DFT results

When a (010) slab of CuPt6Co5 (film thickness ca. 11 Å, Miller indices {110} in the underlying tetragonal lattice, Ni substitution at the outermost Co positions) is calculated with HISS (remark: doubtful: the cells may be in different spin or electronic states, so their differences needn't come from the stated change), the net spin moment is 0.86 μ_B/atom.
When Co3Rh (311) (Pm-3m, no. 221) (slab thickness = 4.3 Å) is calculated with DFT-HSE06, the net spin moment is 1.82 μ_B/atom.
We ran DFT-HSE06 on inverse Heusler CoMn2Sb (110) (slab thickness = 6.3 Å) and found that its net spin moment is 2.50 μ_B/atom.
When the (101) surface of Zr3RuFe2 (P4/mmm) (12.0 Å film) is calculated with DFT-HSE06, the net spin moment is 0.39 μ_B/atom.
When Ni4Pt (I4/m, no. 87) is calculated with DFT (LDA), the net spin moment is 0.55 μ_B/atom.
When AlCo2Mo (Fm-3m, no. 225) is calculated with DFT-r2SCAN, the net spin moment is 0.75 μ_B/atom.
When Ni7Pt2FeMn (Cm, no. 8) is calculated with v2-sregTM, the net spin moment is 1.09 μ_B/atom.
We ran PBEsol+SOC on NpS (001) (Fm-3m, no. 225) (slab thickness = 8.1 Å) and found that its net spin moment is 1.74 μ_B/atom.
We ran optB88-vdW on CrRbSe2 (11-20) (R-3m, no. 166) (slab thickness = 5.7 Å) and found that its net spin moment is 0.75 μ_B/atom.
We ran optB86b-vdW on a (0001) slab of Co2Ir2Ru (~10 Å thick, indexed on the ordered crystal's axes) and found that its net spin moment is 0.48 μ_B/atom.
When NiPt8 (100) (I4/mmm, no. 139) (slab thickness = 4.1 Å) is calculated with DFT-PBEsol (remark: doubtful), the net spin moment is 0.44 μ_B/atom.
When Ni5Ge (110) (Cmme, no. 67) (slab thickness = 6.0 Å) is calculated with DFT-r2SCAN, the net spin moment is 0.48 μ_B/atom.
When inverse Heusler GaCoMn2 (F-43m, no. 216) is calculated with DFT-r2SCAN (remark: doubtful: the run may have ended in a false, metastable or unconverged electronic or spin state), the net spin moment is 2.00 μ_B/atom. Experimentally, it has a saturation moment per atom of 0.5125 μB (polycrystal, 5 K, SQUID VSM magnetisation).
When a (001) slab of Ni6PdFe2 (ca. 7 Å thick, in the ordered crystal's own setting, outermost Ni sites occupied by Co) is calculated with DFT (LDA), the net spin moment is 1.35 μ_B/atom.
When CrCuCoS4 (P222, no. 16) is calculated with DFT (LDA), the net spin moment is 0.18 μ_B/atom.
We ran DFT (LDA) on NiFe (P4/nmm) and found that its net spin moment is 1.43 μ_B/atom. Measurements on Fe0.5Ni0.5 (alloy, Fm-3m) find a saturation moment per atom of 1.69 μB (experimental value quoted from Swartzendruber et al.).
We ran DFT (LDA) on Os2AlInO8 (P-1) and found that its net spin moment is 0.06 μ_B/atom.
When Zn3Ni4Mn2 (100) (C2/m, no. 12) (slab thickness = 11.2 Å) is calculated with DFT-HSE06, the net spin moment is 1.12 μ_B/atom.
When Np2SO (P4/mmm) is calculated with DFT-r2SCAN, the net spin moment is 2.18 μ_B/atom.
When Co4YBaP4 (101) (P4/mmm, no. 123) (slab thickness = 3.5 Å) is calculated with TASK (remark: doubtful), the net spin moment is 0.37 μ_B/atom.
When a (111) slab of Mn8N (approximately 8 Å thick, with Fe on the outermost Mn sites) is calculated with DFT-PBEsol (remark: doubtful), the net spin moment is 0.90 μ_B/atom.
We ran DFT-PBEsol on a (10-10) slab of Pt2Fe (with a thickness of about 13 Å) and found that its net spin moment is 1.30 μ_B/atom.
When the (001) surface of TiMnO4 (P2/c) (7.3 Å film) is calculated with HISS (remark: not the ground state), the net spin moment is 0.50 μ_B/atom.
We ran DFT-PBEsol on MnNb4Ta3 (110) (P4/mmm, no. 123) (slab thickness = 6.8 Å) and found that its net spin moment is 0.05 μ_B/atom.